Computed values

AsSe (No. 14), uniaxially strained by +1% along [010]; rev-vdW-DF2; volume: 26.1 Å³/atom; vs experimental value: unstrained AsSe (P21/c): volume = 26.65 Å³/atom (diffraction)
Tl₂MgFCl₃ (No. 71); PBEsol; energy of formation: -1.70 eV/atom